formula & symmetry & case & method & remark & result & measured \\
\hline
CsHgNO₃Cl₂ & P6₃/mmc & - & DFT (PBEsol) & - & calculated band-gap energy 2.91 eV & band gap = 3.1 eV \\
SrMnCdP & P4/nmm & - & HSE06 hybrid DFT & - & N(E) within ~0.2 eV of EF 0.327 states/eV per atom; spin polarisation in the vicinity of the Fermi level -42.62 %; largest atomic spin magnetic moment 4.351 μB & - \\
Mg₂Cd₆S₅Se₃ & P3m1 & - & PET-OMat-S (machine-learned potential) & - & isotropic shear modulus μ (Hill approximation) 17.10 GPa; Young's modulus E in the Hill approximation 46.02 GPa; single-crystal elastic constant C11 74.09 GPa; single-crystal elastic constant C12 41.74 GPa; single-crystal elastic constant C13 33.46 GPa; single-crystal elastic constant C33 82.50 GPa & - \\
TiSTe & P2/m & - & r2SCAN+rVV10 & - & N(E) within ~0.2 eV of EF 0.277 states/eV per atom; isotropic shear modulus μ (Hill approximation) 20.88 GPa; Young's modulus E in the Hill approximation 51.98 GPa; Voigt-Reuss-Hill Poisson ratio ν_VRH 0.245 & - \\
AuIn₂SnBi & P3m1 & -1.5% (0001) biaxial strain & HSE12s & - & N(E) within ~0.2 eV of EF 0.422 states/eV per atom & - \\
TaPd7 & Fm-3m & - & MS-B86bl & - & N(E) within ~0.2 eV of EF 0.810 states/eV per atom & - \\
Rb₂SrF₂I₂ & I4/mmm & - & r2SCAN meta-GGA & - & electron band mass 0.37 m₀ & - \\
Ge₅Si₄C & Imm2 & -0.5% (001) biaxial strain & BEEF-vdW & - & N(E) within ~0.2 eV of EF 0.076 states/eV per atom & - \\
MnTiVO₄ & Cm & - & r2SCAN meta-GGA & - & atomic volume 10.6 Å³ per atom & - \\
Pt₅Mn & P4/mmm & - & DFT (PBEsol) & not the ground state & shear sound speed (polycrystalline) 1.997 km s⁻¹; Debye temperature from elastic constants 273.1 K & - \\
TaNbCo3Cu & R3m & - & r2SCAN meta-GGA & doubtful: a missing or small moment may come from starting with too little spin, or none & formation energy per atom 0.03 eV/atom & - \\
ZrTiIr₆ & Fm-3m & uniaxially strained by -0.8% along [001] & DFT (PBEsol) & - & atomic volume 14.6 Å³ per atom & - \\
C₆H₆Se₄ & P2₁ & at a pressure of 0.5 GPa & rVV10 & - & electron band mass 2.42 m₀ & - \\
TiMnAs & P-62m & parallel spins & r2SCAN meta-GGA & - & net magnetization 0.79 Bohr magnetons per atom & - \\
CsSnF₃ & R3c & - & DFT-LDA & - & calculated minimum direct band gap 3.640 eV & - \\
TaNbW₆ & P4/mmm & - & DFT-LDA & doubtful: the k-mesh, or the interpolation on it, may be too coarse & N(E) within ~0.2 eV of EF 0.394 states/eV per atom & - \\
FePt₃Ni₁₂ & P4/mmm & - & EAM (force field) & - & K0 197 GPa & - \\
Sr₂Ni₃O₅ & Cmmm & - & r2SCAN meta-GGA & - & N(E) within ~0.2 eV of EF 0.353 states/eV per atom; spin polarisation in the vicinity of the Fermi level -22.18 %; largest atomic spin magnetic moment 0.708 μB & - \\
NiAs-type NbS & P6₃/mmc & at a pressure of 2.5 GPa & r2SCAN meta-GGA & - & atomic volume 15.4 Å³ per atom & NbS (P63/mmc) at ambient pressure: volume = 15.42 Å³/atom (diffraction) \\
MgWN₂ & P6₃/mmc & +2% (0001) biaxial strain & DFT-LDA & - & calculated band-gap energy 0.64 eV & - \\
SrMoFeP₂ & I-4m2 & ++− spin pattern & mBEEF & - & N(E) within ~0.4 eV of EF 0.459 states/eV per atom; spin polarisation in the vicinity of the Fermi level -6.80 %; largest atomic spin magnetic moment 2.337 μB & - \\
IrCo₈ & I4/mmm & at a pressure of 12 GPa & DFT (PBEsol) & - & unit cell dimension a 7.341 Å; unit cell dimension c 3.462 Å; volumetric mass density 11.81 g/cm^3; mean nearest-neighbour distance 2.390 Å; shortest Co–X distance (X in the first shell) 2.376 Å; longest Co bond length in the first coordination shell 2.515 Å & - \\
triclinic CuWO4 & P-1 & - & BLYP & doubtful: the run may have ended in a false, metastable or unconverged electronic or spin state & net magnetization 0.00 Bohr magnetons per atom & - \\
CrAl4 & I4/m & no spin & DFT (PBEsol) & - & N(E) within ~0.4 eV of EF 0.560 states/eV per atom; energy relative to the FM-initialized state 15.16 meV per Cr atom & - \\